DFT results

Crystal  Symmetry  Case  observed  Method  Calculated electronic band gap [eV]
Cl1 O12 Sb4 Tl2 Y1  No. 8  -  -  r2SCAN+rVV10  0.48
Hf2 In1 Ni2 Sb1  No. 122  -  -  HSE06  0.45
Ba1 Ca1 O4  No. 2  -  -  PBE0  5.41
Ag2 Cd2 I12 Mg3  No. 10  -  -  HSE06  3.30
As1 Ge1  No. 15  -  As1 Ge1 (monoclinic layered, C2/m): band gap 0.8 eV (single crystal, 77 K, scanning tunnelling spectroscopy)  r²SCAN  1.50
Hf2 N3 Sc2 Tl2  No. 164  NSP calculation  -  r²SCAN  0.00
CuAl2O3(OH)  Pmn21  -  -  HSE06  4.04
Ge9 O24 Sn7  No. 146  -  -  r²SCAN  2.93
Bi2 Mg5 Te2  No. 115  -  -  HSE06  1.55
TiO2  P-31m  -  TiO2 (phase not stated): band gap 3.2 eV (pure)  HSE06  3.45
Ba1 Sr1 Te2  No. 166  -  -  HSE06  2.32
As2 Ca6 Ga2 Se5  No. 166  -  -  r2SCAN+rVV10  0.79
CaAl4O7  Cmcm  -  -  DD-r2SCANH  8.26
Lu15AgBi16O48  P1  -  -  r2SCANh  3.23
S4 Ti1 Tl1  No. 14  -  -  DD-RSH-CAM with spin-orbit coupling  1.87
Be1 Mg1 S2  No. 122  -  -  HSE06  4.18
ZnP2  P21/c  -  ZnP2 (β, monoclinic): band gap 1.6 eV (single crystal, exciton series limit, exciton absorption series)  HSE06  1.52
Ca3HfP2Se2  R-3m  -  -  evGW0  0.85
Cs1 F1 Ge1 O1  No. 33  -  -  HSEsol  3.96
Mg3Zn8AlTe12  P1  -  -  HSEsol  1.15
Al1 Cd2 O6 Pa1  No. 14  -  -  DD-r2SCANH with spin-orbit coupling  4.38
Mo1 N1 Re1  No. 58  -  -  r²SCAN  0.00
Ba21P4S14  C2/m  -  -  r2SCAN+rVV10  0.00
B1 N3 Zr4  No. 221  -  -  r²SCAN  0.00
Cs2 O4 U1  No. 139  -  -  r²SCAN  2.06
Ge2 O1 S1  No. 148  -  -  HSE06  1.02
C1 N2 O2 Y2  No. 164  -  -  HSE06  5.23
In2 S2 Se1  No. 8  -  -  HSE06  1.43
O26 Re2 Te5 Zn4  No. 147  -  -  r2SCAN+rVV10  1.55
La2 N1 Na1 S2  No. 164  -  -  HSE06  2.13
Al3 Ca1 O16 Si5 Tl1  No. 2  -  -  HSE06  5.63
F2 Mg1  No. 60  -  F2 Mg1 (P42/mnm): band gap 12.4 eV (reflectance)  HSE06  9.66